Calculations on O1-nickel dioxide (P-3m1, trigonal) (+0.75% strain applied along the [1-100] axis) with optPBE-vdW yield a cell volume per atom of 10.3 A^3/atom.
With PBEsol, we obtain for LaIrGa3 (Fmm2, orthorhombic) a cell volume per atom of 19.4 A^3/atom.
With SevenNet-l3i5 (machine-learned potential), we obtain for ScCuRhSi2 (I-4m2, tetragonal) a cell volume per atom of 15.1 A^3/atom.
Calculations on ordered AuBr0.5I0.5 (P-421m, tetragonal) with LDA yield a cell volume per atom of 27.4 A^3/atom.
Calculations on B2NSb (R3m, rhombohedral) with LDA yield a cell volume per atom of 11.7 A^3/atom.
With rVV10, we obtain for MgTiZnGa (Pmmm, orthorhombic) a cell volume per atom of 16.5 A^3/atom.
With PET-OMAD-S (machine-learned potential), we obtain for ordered Mg0.5Cd0.5S0.5Se0.5 (P3m1, trigonal) ((0001) in-plane biaxial strain of -1%) a cell volume per atom of 25.1 A^3/atom.
Calculations on LuScAs2O8 (I-4m2) with PBEsol yield a cell volume per atom of 12.0 A^3/atom.
With r²SCAN, we obtain for Sc2PbSnO6 (R3, rhombohedral) ((0001) in-plane biaxial strain of +2%) a cell volume per atom of 13.3 A^3/atom.
With HSE06, we obtain for In2B3As2Sb3 (Imm2, orthorhombic) a cell volume per atom of 21.8 A^3/atom.
Calculations on LuTaSe4 (P2/c) with MACE-MPA-0 (machine-learned potential) yield a cell volume per atom of 24.4 A^3/atom.
With PET-OMAD-S (machine-learned potential), we obtain for CdAlAsS (R3m, rhombohedral) a cell volume per atom of 23.5 A^3/atom.
Calculations on CdBe2S2Se (Imm2, orthorhombic) with r2SCAN+D4 yield a cell volume per atom of 18.1 A^3/atom.
Calculations on rhombohedral LaCuO3 ((10-10) in-plane biaxial strain of -0.5%) with HSE06 yield a cell volume per atom of 11.7 A^3/atom. In experiments on unstrained LaCuO3 (R-3c), the volume is 11.54 Å³/atom (diffraction).
Calculations on Ba2GeSe4 (P21/m, monoclinic) with r²SCAN yield a cell volume per atom of 31.6 A^3/atom. Experiment gives it a volume of 30.72 Å³/atom (diffraction).
With r2SCAN+D3(BJ), we obtain for aluminum monosulfide (P63/mmc, hexagonal) a cell volume per atom of 21.7 A^3/atom.
With vdW-DF2, we obtain for Na2CuSnCl6 (R3, rhombohedral) a cell volume per atom of 25.6 A^3/atom.
With r2SCAN0, we obtain for BeZn3Te4 (P-43m, cubic) a cell volume per atom of 26.8 A^3/atom.
With r²SCAN, we obtain for Mg2YCo2 (I4/mmm, tetragonal) a cell volume per atom of 19.2 A^3/atom.
Calculations on HfTaGaC (P-3m1) (+1% biaxial strain in the (11-20) plane) with r²SCAN yield a cell volume per atom of 15.4 A^3/atom.
Calculations on Cu2ZnIn2Se2S3 (Cm, monoclinic) with SevenNet-0 (machine-learned potential) yield a cell volume per atom of 22.8 A^3/atom.
Calculations on ordered In1.5Ga0.5S2Te (Cm, monoclinic) with PBEsol yield a cell volume per atom of 28.5 A^3/atom.
With rev-vdW-DF2, we obtain for TaTiW8 (P-1, triclinic) a cell volume per atom of 16.0 A^3/atom.
With HSE06, we obtain for LuCuSi (P63mc, hexagonal) a cell volume per atom of 17.5 A^3/atom. Experimentally, LuCuSi (P63/mmc) has a volume of 17.33 Å³/atom (diffraction).
Calculations on HgZn3Se4 (R3m) with r²SCAN yield a cell volume per atom of 24.3 A^3/atom.
Calculations on ordered AuSeBr0.5Cl0.5 (P1, triclinic) with r2SCAN+D3(BJ) yield a cell volume per atom of 26.9 A^3/atom.
With optB86b-vdW, we obtain for BN (P-6m2) (at 3 GPa) a cell volume per atom of 8.3 A^3/atom. Measurements on BN (F-43m) at ambient pressure find a volume of 5.91 Å³/atom (diffraction).
With HSE06, we obtain for Au2HgSiS4 (I-42m, tetragonal) a cell volume per atom of 22.1 A^3/atom.
Calculations on ScCd2 (P6/mmm, hexagonal) with PBEsol yield a cell volume per atom of 20.9 A^3/atom.
Calculations on InGa4Sb5 (I-4m2) with HISS yield a cell volume per atom of 29.5 A^3/atom.
Calculations on K2TiH6 (P-62m) with HSE06 yield a cell volume per atom of 11.4 A^3/atom.
With LAK, we obtain for TiPtCu2 (P4/mmm) a cell volume per atom of 14.3 A^3/atom.